Computed values

HSE06@PBE run on xenotime YPO4 [I4_1/amd], As_{P}, 1 in every 6 substituted finished: calculated widest gap near the Fermi level = 6.818 eV, calculated gap between filled and empty levels = 6.818 eV [experimental value: undoped YPO4 (I41/amd): optical gap 8.55 eV (powder, 7 K, exciton peak in VUV luminescence excitation spectrum)]
DFT-PBEsol run on monoclinic LuScSi2O7 [C2], Vac_{O}⁰ (site 2 of 4), supercell of 33 atoms finished: calculated widest gap near the Fermi level = 2.799 eV, calculated gap between filled and empty levels = 2.799 eV
DFT (r2SCAN) run on hexagonal SnC [P6_3mc], N_{C} (site 2 of 3), 1 in every 24 substituted (remark: doubtful: the moment doesn't fit the electron count, so bands are partly filled on this k-mesh) finished: calculated widest gap near the Fermi level = 0.477 eV, calculated gap between filled and empty levels = 0.000 eV
DFT-PBEsol run on geikielite (MgTiO3) [R-3], neutral Ti vacancy, 40-atom cell finished: calculated widest gap near the Fermi level = 2.726 eV, calculated gap between filled and empty levels = 0.000 eV [experimental value: undoped MgTiO3 (R-3): band gap 3.7 eV (298 K)]
DFT-PBEsol run on AgAlO2 [P63/mmc], Hg substituting for Al, under +1% of biaxial strain in the (0001) plane, 12.5% Hg finished: calculated widest gap near the Fermi level = 0.561 eV, calculated gap between filled and empty levels = 0.000 eV [experimental value: undoped AgAlO2 (β, cristobalite type): band gap 2.95 eV]
DFT-PBE run on monoclinic Ge2SiN4 [Cc], N_{i}⁰, supercell of 28 atoms finished: calculated widest gap near the Fermi level = 0.541 eV, calculated gap between filled and empty levels = 0.261 eV
SCAN run on SnGeS4, Al_{Ge} in a sheet, doped with 25% aluminum finished: calculated widest gap near the Fermi level = 1.307 eV, calculated gap between filled and empty levels = 0.000 eV
DFT-PBEsol run on trigonal InAlN2 [P3m1], P_{N} (next to 3 Al and 1 In), 1 in every 18 substituted finished: calculated widest gap near the Fermi level = 0.934 eV, calculated gap between filled and empty levels = 0.934 eV [experimental value: Al0.5In0.5N (alloy, wurtzite, P63mc): optical gap 2.56 eV (film, sputtered on sapphire, degenerate n-type 10^20-10^21 cm-3, Burstein-Moss shifted)]
RPBE run on monoclinic Ge3Si5 [Cm], Bi_{Ge} (site 3 of 3), doped with 8.33% bismuth finished: calculated widest gap near the Fermi level = 0.297 eV, calculated gap between filled and empty levels = 0.000 eV
HSE06@PBE run on rhombohedral Ca2SiCO6 [R32] finished: calculated widest gap near the Fermi level = 5.757 eV, calculated gap between filled and empty levels = 5.757 eV
rSCAN run on orthorhombic SiGe7 [Pmm2] finished: calculated widest gap near the Fermi level = 0.293 eV, calculated gap between filled and empty levels = 0.293 eV
DFT-PBE run on rhombohedral Li2TaNbO6 [R3], Vac_{Nb}⁰, supercell of 40 atoms finished: calculated widest gap near the Fermi level = 2.110 eV, calculated gap between filled and empty levels = 0.000 eV